Simulation summary

Formula	Space group	System	Method	Cell volume per atom [Å^3/atom]	experiment
Ba3HfO9Zr2	Cmmm	biaxial ε∥ = +0.5%, (001) plane	DFT (PBE)	15.2	-
W2SSeTe2	P3m1	-3% biaxial strain in the (0001) plane	r2SCAN+D3(BJ)	21.1	-
GeInSbSe4	I-4m2	-	DFT (PBEsol)	24.8	-
cubic antiperovskite Ca3NSb	-	ε_[110] = +1%, uniaxial	DFT (PBEsol)	22.3	unstrained Ca3NSb (Pm-3m): volume 22.87 Å³/atom (diffraction)
cinnabar-type HgTe	-	biaxial ε∥ = +2%, (0001) plane	r2SCAN meta-GGA	34.0	unstrained HgTe (F-43m): volume 33.85 Å³/atom (diffraction)
GeO8Si3	C2	ε_[010] = -1.2%, uniaxial	DFT (PBEsol)	14.6	-
CaSn3Se2S2	P4/mmm	+2% biaxial strain in the (001) plane	DFT-LDA	25.1	-
Al2GaInO6	R3	-	MACE-MPA-0 (machine-learned potential)	10.1	-
BiGeS4Sb	I-4m2	-	vdW-DF-C09	23.9	-
AuCo2In2Ni	P3m1	-	BLYP	16.0	-
CoPd2RuSi8	P4mm	-	MACE-MPA-0 (machine-learned potential)	15.1	-
O4SiSn	Cmmm	-	CHGNet 0.3.0 (machine-learned potential)	10.2	-